First-principles data

Within AM05, VMn2Ge [P4/mmm] (+2.4% biaxial strain in the (100) plane, other dimensions held) is found to have a density of states N(E) averaged over approximately E_F ± 0.2 eV of 0.790 states/eV per atom, a ⟨v_F⟩ of 2.173 10⁵ m/s, a DOS spin polarization near E_F of -76.80 % and a maximum local spin moment of 0.694 Bohr magnetons. Ni₁₃CoIr₂ [P4/mmm] was studied in optB86b-vdW+SOC, where its magnetic moment per atom equals 0.52 μ_B/atom. COS (carbonyl sulfide) [R3m] (at 2 GPa) was studied in HSE06+D3, where its a equals 5.821 Å, its length of lattice vector c equals 5.661 Å, its mass per unit volume equals 1.801 g cm⁻³, its average nearest-neighbor distance equals 1.289 Å, its d_min(S–first shell) equals 1.543 Å and its maximum first-shell bond length around sulfur equals 1.543 Å. In experiments on COS (F0_2, R3m) at ambient pressure, a = 6.21, c = 5.87 Å (below 135 K). Within GGA-PBEsol, CdCrSi₄O₁₀ [P4/ncc] is found to have a VRH shear modulus G of 28.07 GPa, a VRH Young's modulus of 77.92 GPa, an elastic stiffness coefficient c11 of 216.4 GPa, an elastic stiffness coefficient c12 of 105.8 GPa, an elastic stiffness coefficient c13 of 74.40 GPa and an elastic stiffness coefficient c33 of 140.2 GPa. ScCo₂Al₅ [I4/mmm] was studied in PET-OMat-S (machine-learned potential) (remark: without LO-TO splitting), where its highest optical phonon frequency at Γ equals 365 cm⁻¹. Within LDA, W₂CoPd₂Si₄ [P3m1] is found to have a cell volume per atom of 14.6 Å3/atom. TiAuNiGa [F4̄3m] (on the lattice of TiPdNiGa) was studied in LDA (VWN), where its density of states N(E) averaged over approximately E_F ± 0.2 eV equals 0.590 states/eV per atom, its ⟨v_F⟩ equals 3.945 10⁵ m/s and its maximum local spin moment equals 0.000 Bohr magnetons. BiPTe2S4 [P1] (at 2 GPa) was studied in ωB97X (remark: doubtful: the cells may differ in a second way, such as a distortion that only some of them made, so their differences needn't come from the stated change), where its calculated smallest direct gap equals 6.193 eV. Within GGA-PBEsol, La₄PdO₇ [C2/m] (-4.5% uniaxial strain along [100]) is found to have a strain energy per atom of 17.43 meV atom⁻¹ and a uniaxial stress σ (positive in tension) of -8.094 GPa. Ba₃ScO [Pm3̄m] was studied in WC, where its cell volume per atom equals 32.1 Å3/atom. Sr₂ZnNSb [P2₁/m] was studied in GGA-PBEsol, where its cell volume per atom equals 24.4 Å3/atom. Within optB88-vdW, ScTe (scandium monotelluride) [P6₃/mmc] (-0.75% biaxial strain in the (10-10) plane) is found to have a cell volume per atom of 25.3 Å3/atom. Measurements on unstrained ScTe (P63/mmc) find a volume of 24.71 Å³/atom (293 K, diffraction). Within rMS-RPBEl, YSc₄GaN₆ [P3m1] is found to have a calculated energy band gap of 0.50 eV. KAgGe2H6 [Pm] was studied in PET-OMat-S (machine-learned potential) (remark: without LO-TO splitting), where its highest optical phonon frequency at Γ equals 1858 cm⁻¹. PuGa [I4/mmm] was studied in GGA-PBEsol, where its magnetic moment per atom equals 2.71 μ_B/atom. Within SevenNet-0+D3(BJ) (machine-learned potential), InBiSb₂S₃Te₃ [Cm] (Cm order with 67% unlike pairs) is found to have a relative energy vs. Pm ordering of -0.505 meV atom⁻¹. Within PET-OMAD-S (machine-learned potential), Nb₂Rh₂AlSb [I4̄2d] (on the lattice of Nb2Rh2InSb) is found to have an elastic stiffness coefficient c44 of 72.36 GPa, a Poisson's ratio (Hill) of 0.262, a longitudinal wave velocity of the polycrystalline aggregate of 5.329 km/s, a transverse acoustic velocity v_T in polycrystalline form of 3.027 km/s and a Debye temperature from elastic constants of 374.6 K. Within HSE, LaYFe2CSi2 [Cm] (+2.4% uniaxial strain along [010]) is found to have a density of states N(E) averaged over approximately E_F ± 0.2 eV of 0.288 states/eV per atom, a strain energy per atom of 6.461 meV atom⁻¹ and a uniaxial stress σ (positive in tension) of 5.294 GPa. Within LAK, PdNiSn₂ [P4mm] (+3% biaxial strain in the (001) plane) is found to have a density of states N(E) averaged over approximately E_F ± 0.2 eV of 0.386 states/eV per atom and a ⟨v_F⟩ of 5.945 10⁵ m/s. Within HSE, CoPtNiGa [P4/nmm] (remark: doubtful: it relaxed to a cell whose proportions differ from the given one's by over 8%) is found to have a lowest ω_opt(Γ) (< 0 if imaginary) of 56.36 cm⁻¹. Within GGA-PBEsol, SrNi₂Ga₂ [P4/nmm] is found to have a formation enthalpy of -0.39 eV atom⁻¹. Co₂O [Pnnm] was studied in r²SCAN, where its formation enthalpy equals -0.29 eV atom⁻¹. NiTaF₆ [Fm3̄m] was studied in GGA-PBEsol (remark: doubtful), where its formation enthalpy equals -2.51 eV atom⁻¹. Au₅Al₂ [C2/c] (on the lattice of Cd5Al2) was studied in GGA-PBEsol, where its density of states N(E) averaged over approximately E_F ± 0.4 eV equals 0.334 states/eV per atom.